First-principles data

As2Si3O9 in P63/m, neutral As vacancy, 28-atom cell; PBE+D3(BJ); calculated largest energy gap near the Fermi level 4.315 eV; calculated gap between the highest occupied and lowest unoccupied levels 0.440 eV
willemite-II trisilicon tetranitride, C dopant on a N site, 1 of 16 replaced; DFT (PBEsol); calculated largest energy gap near the Fermi level 2.381 eV; calculated gap between the highest occupied and lowest unoccupied levels 0.735 eV [experimental value: undoped Si3N4 (amorphous): band gap = 5.0 eV (298 K)]
YScSi2O7 in No. 5; r2SCAN meta-GGA; calculated largest energy gap near the Fermi level 5.200 eV; calculated gap between the highest occupied and lowest unoccupied levels 5.200 eV
Y2ScInN4 in No. 119; r²SCAN0; calculated largest energy gap near the Fermi level 2.792 eV; calculated gap between the highest occupied and lowest unoccupied levels 2.792 eV
Bi2Sb2S3Te3, two-dimensional structure; r2SCAN meta-GGA; calculated largest energy gap near the Fermi level 0.955 eV; calculated gap between the highest occupied and lowest unoccupied levels 0.955 eV
calcium difluoride in No. 139, ε_biaxial = -2%, strain plane (001); DFT (PBE); calculated largest energy gap near the Fermi level 7.489 eV; calculated gap between the highest occupied and lowest unoccupied levels 7.489 eV [experimental value: unstrained CaF2 (Fm-3m): band gap = 12.6 eV]
Ga2AlAs3 in No. 44, neutral Ga-on-Al antisite, 30 atoms per supercell; HSE06@PBE; calculated largest energy gap near the Fermi level 1.523 eV; calculated gap between the highest occupied and lowest unoccupied levels 1.523 eV
W4Se5Te3 in No. 6, neutral missing Te atom (site 2 of 3), 24 atoms per supercell; HSE06@PBE; calculated largest energy gap near the Fermi level 0.946 eV; calculated gap between the highest occupied and lowest unoccupied levels 0.946 eV
GeSi2O6 in No. 5; DFT (PBE); calculated largest energy gap near the Fermi level 4.748 eV; calculated gap between the highest occupied and lowest unoccupied levels 4.748 eV
HfGeO4 in I41/a, neutral Ge vacancy, 24-atom cell; HSE06@PBE; calculated largest energy gap near the Fermi level 3.436 eV; calculated gap between the highest occupied and lowest unoccupied levels 2.025 eV; total spin moment per cell 4 μB; largest atomic spin magnetic moment 0.430 μB
B3 aluminium antimonide, neutral missing Al atom, 32 atoms per supercell; mBJ (remark: doubtful: the moment doesn't fit the electron count, so bands are partly filled on this k-mesh); calculated largest energy gap near the Fermi level 1.249 eV; calculated gap between the highest occupied and lowest unoccupied levels 0.000 eV [experimental value: undoped AlSb (F-43m): band gap = 1.6 eV]
zinc-blende magnesium monoxide, neutral missing O atom, 32 atoms per supercell; rSCAN; calculated largest energy gap near the Fermi level 2.643 eV; calculated gap between the highest occupied and lowest unoccupied levels 2.643 eV [experimental value: undoped MgO (magnesia, Fm-3m): band gap = 7.8 eV]